Calculated properties

According to r2SCANh, D03 Fe3Ga (space group Fm-3m) has an E_form of -0.04 eV/atom.

At the r2SCAN+D4 level, ZnTe (space group F4̄3m, no. 216) shows an isotropic modulus of rigidity of 25.5 GPa, a polycrystalline Young's modulus E of 65.5 GPa, an aggregate Poisson's ratio of 0.287, a C11 of 73.2 GPa, a C12 of 40.5 GPa and a C13 of 40.5 GPa. When ZnTe (F-43m) is measured, the shear modulus is 23 GPa (polycrystal, 298 K), the Young's modulus is 60 GPa (polycrystal, 298 K), the Poisson's ratio is 0.3 (isotropic average of measured elastic constants), the C11 is 72.2 GPa (cubic) and the C12 is 40.7 GPa (300 K).

According to r2SCAN, rock-salt LiCl (space group Fm-3m) (on the r2SCAN+D4 structure) has an optical permittivity ε_opt of 2.84. Experimentally, it has an electronic permittivity of 2.79.

At the vdW-DF3-opt2 level, α-Zr (space group P63/mmc) shows an a-axis length of 3.201 angstrom and a unit cell dimension c of 5.134 angstrom. In experiments on it, a = 3.23, c = 5.15 Å (α, hcp, phase stable below 840 C).

At the optB86b-vdW level, Be3Mn4Si3O12S (space group P-43n) shows an average volume per atom of 12.3 Å3/atom. In the lab, it shows a volume of 12.14 Å³/atom (diffraction).

According to optB86b-vdW, MnAl2O4 spinel (space group Fd-3m) has an E_form of -2.75 eV/atom. Experiment gives MnAl2O4 (Fd-3m) a formation enthalpy of -2100.4 kJ/mol (cubic, 298 K).

According to r2SCAN, monoclinic ZnAs₂ has an a-axis length of 9.266 angstrom, a cell parameter along the b axis of 7.694 angstrom, a unit cell dimension c of 8.026 angstrom and an angle between the a and c axes of 102.51 degrees. Experiment gives it a = 9.287, b = 7.691, c = 8.01 Å (X-ray diffraction, on the paper's own axes).

According to revPBE+D3, KZn₄(BO₃)₃ (space group P2/c, no. 13) has a calculated minimum direct band gap of 3.00 eV.

At the r2SCAN0 level, bixbyite Sc₂O₃ shows a C33 of 305 GPa, a C44 of 99.8 GPa and a C66 of 99.8 GPa.

According to HSE06, Cs₂MgGe₃Se₈ (space group P2₁2₁2₁, no. 19) (geometry: r2SCAN-rVV10) has a calculated band gap Eg of 2.49 eV. Measurements on it find a band gap of 2.04 eV (orthorhombic).

At the r2SCAN+D4 level, zircon GdVO₄ (remark: in its own antiferromagnetic order) shows a net spin moment of 0.00 μ_B/atom.

At the PBE+D3 level, defect chalcopyrite ZnIn₂Te₄ shows an average volume per atom of 32.9 Å3/atom.

According to HSE06+D3, double perovskite Cs₂NaFeCl₆ (space group Fm3̄m, no. 225) has an a-axis length of 10.241 angstrom. Measurements on it find a = 10.333 Å (X-ray powder diffraction).

At the SCAN level, Na₃Si₁₇ (space group Fd3̄m, no. 227) shows an a-axis length of 14.664 angstrom. In the lab, Na3Si17 (Fd-3m) shows a = 14.712 Å (clathrate-II, 300 K, synchrotron powder XRD).

At the AM05 level, LaB₆ (space group Pm3̄m, no. 221) shows an average volume per atom of 10.1 Å3/atom. Measurements on LaB6 (Pm-3m) find a volume of 10.26 Å³/atom (diffraction).

According to HSE06+D3, yttrium iron garnet (Y₃Fe₅O₁₂) (remark: of the electrons alone, at long wavelengths) has an index of refraction of 2.15 and a Δn of 0.000. Experiment gives it a refractive index of 2.22 (single crystal, at 1153 nm).

According to BLYP, cubic BaZrO₃ has a highest vibrational frequency at Γ including longitudinal-transverse optical splitting of 644 cm^-1.

At the MS2 level, Ru2Ge3 (space group P-4c2) shows an E_form of -0.41 eV/atom.

At the PBE0 level, BaMnO₃ (space group P6₃mc, no. 186) shows a calculated minimum direct band gap of 4.74 eV.

At the LAK level, olivine Mg₂SiO₄ (using the r²SCAN-relaxed structure) shows a calculated minimum direct band gap of 5.85 eV. Measurements on it find an optical gap of 8.4 eV (optical absorption and reflectivity).

According to BLYP, Ba₂Cu₃O₄Cl₂ (space group I4/mmm, no. 139) has a net spin moment of 0.07 μ_B/atom.

At the r2SCAN level, NaTl-type LiIn shows a C33 of 49.3 GPa, a C44 of 37.5 GPa and a C66 of 37.5 GPa. When LiIn (Fd-3m) is measured, the C44 is 26.66 GPa (single crystal, 293 K, ultrasonic).

According to LDA, KV4O10 (space group Cmcm) (remark: without LO-TO splitting) has a top zone-centre optical mode of 1071 cm^-1.

At the r2SCAN with independent particles and G0W0's gap, where absorption reaches 1 per μm level, alpha-NbO2 (space group I41/a) (on the r2SCAN structure) (remark: by direct transitions alone, 0.20 eV above the indirect gap) shows a calculated optical (excitonic) gap of 1.46 eV. Measurements on it find a band gap of 0.88 eV.

According to PBE0, PdCrO2 (space group R-3m) has a K0 of 194 GPa.

At the PBEsol level, full-Heusler Pd₂HfIn shows an a-axis length of 6.501 angstrom. In the lab, it shows a = 6.534 Å (polycrystal, powder X-ray diffraction).

At the PBE+D3 level, rocksalt KBr (space group Fm3̄m, no. 225) shows a C33 of 40.0 GPa, a C44 of 4.7 GPa and a C66 of 4.7 GPa. In experiments on KBr (Fm-3m), the C44 is 5.07 GPa (cubic, single crystal, 298 K).

At the AM05 level, NaNO₂ (space group Imm2, no. 44) shows an a-axis length of 3.668 angstrom, a cell parameter along the b axis of 5.459 angstrom and a unit cell dimension c of 5.601 angstrom. Measurements on it find a = 3.665, b = 5.358, c = 5.67 Å (diffraction, on the paper's own axes).

According to HSE06+D3, zincblende BN has an isotropic modulus of rigidity of 422 GPa, a polycrystalline Young's modulus E of 945 GPa, an aggregate Poisson's ratio of 0.119, a C11 of 855 GPa, a C12 of 192 GPa and a C13 of 192 GPa. In experiments on it, the shear modulus is 409 GPa (cubic, isotropic average), the Young's modulus is 862 GPa (cubic, 298 K), the Poisson's ratio is 0.15 (cubic), the C11 is 820 GPa and the C12 is 190 GPa (cubic (c-BN)).

According to BLYP, NaYbP₂S₆ (space group P1̄, no. 2) has an average volume per atom of 25.9 Å3/atom.

According to vdW-DF3-opt2, spinel MnCr2S4 (space group Fd-3m) has a net spin moment of 0.14 μ_B/atom. Experimentally, it has a saturation moment per atom of 0.1757 μB (single crystal, 1.8 K, SQUID magnetometry).

At the vdW-DF-cx level, MnB₄ (space group P2₁/c, no. 14) shows an average volume per atom of 7.2 Å3/atom. In experiments on MnB4 (C2/m), the volume is 7.33 Å³/atom (diffraction).